compound	symmetry	experiment	method	remark	result
Cm2Se2S	#63	-	r2SCAN+rVV10	-	calculated minimum direct band gap 1.04 eV
TcKCsO4	#11	-	hybrid DFT (HSE06)	-	calculated minimum direct band gap 1.67 eV
Ca3Cd3CoO8	R-3m	-	hybrid DFT (HSE06)	-	calculated minimum direct band gap 2.98 eV
ZnFeGe2O6	P21/c	-	hybrid DFT (HSE06)	-	calculated minimum direct band gap 1.64 eV
C12H11Br2CuN3	#4	-	hybrid DFT (HSE06)	-	calculated minimum direct band gap 2.75 eV
S4Br2O15	P1	-	hybrid DFT (HSE06)	-	calculated minimum direct band gap 4.12 eV; calculated band gap including spin-orbit coupling 4.09 eV
InY2Rb3S6	#12	-	hybrid DFT (HSE06)	-	calculated minimum direct band gap 3.16 eV; calculated band gap including spin-orbit coupling 2.98 eV
RuMo2S4	P-1	-	hybrid DFT (HSE06)	-	calculated minimum direct band gap 1.07 eV; calculated band gap including spin-orbit coupling 1.07 eV
SrEu2I6	P-31m	-	hybrid DFT (HSE06)	-	calculated minimum direct band gap 3.43 eV; calculated band gap including spin-orbit coupling 3.08 eV
SnMnCa2Cl8	#10	-	hybrid DFT (HSE06)	-	calculated minimum direct band gap 4.19 eV; calculated band gap including spin-orbit coupling 4.08 eV
NpSrK2F8	#47	-	hybrid DFT (HSE06)	-	calculated minimum direct band gap 3.99 eV
RbAgCeCl6	P-31c	-	r2SCAN+rVV10	-	calculated minimum direct band gap 0.79 eV
AcHTe	P-6m2	-	hybrid DFT (HSE06)	-	calculated minimum direct band gap 2.96 eV; calculated band gap including spin-orbit coupling 2.56 eV; calculated lowest direct bandgap including spin-orbit interaction 2.66 eV
TlRbSiS3	#12	-	hybrid DFT (HSE06)	-	calculated minimum direct band gap 3.49 eV; calculated band gap including spin-orbit coupling 3.06 eV; calculated lowest direct bandgap including spin-orbit interaction 3.31 eV
TiInCu3S4	#11	-	hybrid DFT (HSE06)	-	calculated minimum direct band gap 2.57 eV; calculated band gap including spin-orbit coupling 2.21 eV
PrTlTe2	#166	-	hybrid DFT (HSE06)	4f levels left out	calculated minimum direct band gap 1.81 eV; calculated band gap including spin-orbit coupling 0.84 eV; calculated lowest direct bandgap including spin-orbit interaction 1.64 eV
TlPrS2O8	#148	-	hybrid DFT (HSE06)	4f levels left out	calculated minimum direct band gap 6.73 eV
ScAg2F6	#58	-	hybrid DFT (HSE06)	-	calculated minimum direct band gap 0.41 eV
SnGeP2O8	#12	-	hybrid DFT (HSE06)	-	calculated minimum direct band gap 5.54 eV; calculated band gap including spin-orbit coupling 5.23 eV; calculated lowest direct bandgap including spin-orbit interaction 5.48 eV
CrCmO3	#62	-	hybrid DFT (HSE06)	-	calculated minimum direct band gap 4.38 eV; calculated band gap including spin-orbit coupling 4.14 eV
CrNpO4(OH)2	P-1	-	hybrid DFT (HSE06)	-	calculated minimum direct band gap 1.94 eV
C30H40S8	#2	-	hybrid DFT (HSE06)	-	calculated minimum direct band gap 2.30 eV; calculated band gap including spin-orbit coupling 2.30 eV
Ruddlesden–Popper Mn2Ca3O7	#36	band gap 1.29 eV (polycrystal, 295 K, diffuse reflectance)	hybrid DFT (HSE06)	-	calculated minimum direct band gap 2.68 eV
LiSrB9O15	R3c	-	hybrid DFT (HSE06)	-	calculated minimum direct band gap 7.46 eV; calculated band gap including spin-orbit coupling 7.46 eV
MoAgCl4	#15	-	hybrid DFT (HSE06)	-	calculated minimum direct band gap 3.10 eV
C16H13BrOS	#9	-	hybrid DFT (HSE06)	-	calculated minimum direct band gap 2.50 eV; calculated band gap including spin-orbit coupling 2.50 eV
scandium(III) oxide	#33	Sc2O3 (Ia-3): band gap 5.9 eV (single crystal); Sc2O3 (cubic, Ia-3): band gap 6.0 eV	hybrid DFT (HSE06)	-	calculated minimum direct band gap 6.04 eV; calculated band gap including spin-orbit coupling 5.99 eV
TiBe2Ca3Si2As6O20	#165	-	hybrid DFT (HSE06)	-	calculated minimum direct band gap 3.97 eV; calculated band gap including spin-orbit coupling 3.96 eV
pyrochlore gadolinium hafnate	-	-	hybrid DFT (HSE06)	-	calculated minimum direct band gap 5.04 eV; calculated band gap including spin-orbit coupling 4.96 eV
K3La2BiS6	C2/m	-	hybrid DFT (HSE06)	-	calculated minimum direct band gap 3.79 eV; calculated band gap including spin-orbit coupling 3.17 eV; calculated lowest direct bandgap including spin-orbit interaction 3.20 eV
PdCa8N4	#216	-	hybrid DFT (HSE06)	-	calculated minimum direct band gap 0.35 eV; calculated band gap including spin-orbit coupling 0.23 eV; calculated lowest direct bandgap including spin-orbit interaction 0.31 eV
gallium(II) telluride	#12	GaTe (P63/mmc): smallest direct gap 1.45 eV (film, optical transmission); GaTe (layered, C2/m): band gap 1.66 eV (300 K)	hybrid DFT (HSE06)	-	calculated minimum direct band gap 1.48 eV; calculated band gap including spin-orbit coupling 0.93 eV; calculated lowest direct bandgap including spin-orbit interaction 1.39 eV